DFT results

[PBEsol] Mg5SeTe4 (space group I-4m2): mean atomic volume = 32 A^3/atom
[r2SCAN+SOC] Ta3Nb5N12 (space group Pm) (remark: doubtful: it includes the strain energy of another functional's geometry): formation energy from the elements = -1.2 eV/atom
[PBEsol] VSnO2 (space group R-3m), (11-20) surface, 9.1 Å film (remark: doubtful: the cells may be in different spin or electronic states, so their differences needn't come from the stated change): work function Φ = 3.8 eV
[HSE06] Sc3Pd2In4 (space group P3), Lu substituting for Sc, 1 in 9: near-Fermi-level density of states (DOS, window half-width ≈ 0.4 eV) = 0.281 states/eV per atom
[PBEsol] Mg3Y3Ir2Zn (space group P31m), neutral interstitial Zn, 27-atom supercell, elemental reference states: ΔEf = 1.7 eV
[HSE06] In4AlN2As3 (11-20) surface (space group R3m), 5.9 Å thick layer: calculated band gap = 1.0 eV
[r²SCAN] α-SrSi2, Si-site Al, 1/16 substitution (remark: doubtful): substitutional energy = 0.1 eV
[vdW-DF-cx] Pd3Ag (111) surface (space group Pm-3m), 11.3 Å thick layer (remark: doubtful): near-Fermi-level density of states (DOS, window half-width ≈ 0.2 eV) = 1.191 states/eV per atom
[HSE06] Y2Co2Ga (space group P4/mbm), neutral interstitial Co, simulation box of 30 atoms: near-Fermi-level density of states (DOS, window half-width ≈ 0.4 eV) = 0.418 states/eV per atom, spin polarization near the Fermi level = -11.91 %, total spin moment ms of the cell = 16.45 μB, largest single-site spin moment (m_max) = 1.884 μB
[r²SCAN] CoIn2 (101) surface (space group I4/mcm), 6.3 Å thick layer (remark: doubtful: it includes the strain energy of another functional's geometry): surface energy σ = 0.7 J m-2
[HSE06] InSnBi (space group P3m1), neutral Sn vacancy, 27-atom cell: near-Fermi-level density of states (DOS, window half-width ≈ 0.4 eV) = 0.462 states/eV per atom
[r2SCAN+rVV10] Mg2YNi (110) surface (space group Cmcm), 11.1 Å thick layer: calculated band gap = 0.0 eV
[HISS] TaW2Mo8 (110) surface (space group C2/m), 12.4 Å thick layer: work function Φ = 4.0 eV
[r²SCAN] Co2Ni8Zn (space group C2/m): isotropic aggregate VP = 6.053 km s⁻¹, transverse elastic wave velocity in the polycrystal = 3.243 km s⁻¹, Debye temperature from elastic constants = 488.8 K
[HSE06] MnCu4In (10-10) surface (space group P63mc), 4.2 Å thick layer (remark: doubtful: it includes the strain energy of another functional's geometry): surface energy σ = 1.2 J m-2
[PBEsol] Zr3GeO8 (space group I-42m), Co substituting for Ge, 1 in 4: total spin moment ms of the cell = 5 μB, largest single-site spin moment (m_max) = 2.999 μB
[PET-MAD-S 1.6 (machine-learned potential)] BaHCl2 (space group P2/m): formation energy from the elements = -2.2 eV/atom
[HSE06] monoclinic fergusonite LuNbO4, Nb-site Bi, 1/4 substitution: substitutional energy = 7.8 eV
[vdW-DF-C09] LaBr2 (space group R3m): near-Fermi-level density of states (DOS, window half-width ≈ 0.2 eV) = 1.414 states/eV per atom, average band velocity magnitude at EF = 1.201 10⁵ m/s
[LDA] FePd2O6, free-standing 2D crystal: near-Fermi-level density of states (DOS, window half-width ≈ 0.4 eV) = 0.421 states/eV per atom, spin polarization near the Fermi level = -96.08 %, largest single-site spin moment (m_max) = 1.739 μB
[r²SCAN] LaYNiCu (010) surface (space group Amm2), 11.3 Å thick layer: surface energy σ = 1.1 J m-2
[r²SCAN] Pt2Ni5Ga2 (110) surface (space group C2/m), 6.8 Å thick layer: work function Φ = 4.9 eV
[HSE06] Ir3CoSi2 (110) surface (space group Pmc21), 10.4 Å thick layer: calculated band gap = 0.0 eV
[r²SCAN] TiCuAl6 (space group Cmmm), neutral vacancy on the Ti sublattice, simulation box of 32 atoms: near-Fermi-level density of states (DOS, window half-width ≈ 0.4 eV) = 0.376 states/eV per atom
[r²SCAN] ScNiSn (10-10) surface (space group P-62m), 18.5 Å thick layer: near-Fermi-level density of states (DOS, window half-width ≈ 0.2 eV) = 0.493 states/eV per atom
[r2SCAN+rVV10] Bi2Se2Te (space group Immm): calculated band gap = 0.5 eV; vs observed: Bi2Se2Te (alloy, R-3m): band gap = 0.25 eV (ARPES at 10-80 K)
[r²SCAN] Ga7AlAsSb7 (space group R3m), neutral Al-on-Sb antisite (site 7 of 7), simulation box of 48 atoms (remark: doubtful: the moment doesn't fit the electron count, so bands are partly filled on this k-mesh): total spin moment ms of the cell = 0.715 μB, largest single-site spin moment (m_max) = 0.061 μB
[WC] Ta4Mo, (100)-oriented film, slab thickness ca. 11 Å, Miller indices {210} in the underlying cubic lattice, Nb substitution at the outermost Ta positions: near-Fermi-level density of states (DOS, window half-width ≈ 0.2 eV) = 1.042 states/eV per atom
[DD-r2SCANH] Sr2TeI2 (space group P-3m1), Te-site Se, 1/7 substitution: calculated widest gap in the density of states around EF = 4.594 eV, calculated ε(lowest unoccupied) − ε(highest occupied) = 4.594 eV
[PBEsol] Bi2S2Se (space group Immm), (010) surface, 13.8 Å film: conduction band minimum below the vacuum level = 4.4 eV
[r²SCAN] Cs3TlGa2O6 (space group C2/m): formation energy from the elements = -1.4 eV/atom
[PBEsol] LaTl5Te4 (100) surface (space group C2/m), 9.9 Å thick layer: IP = 4.1 eV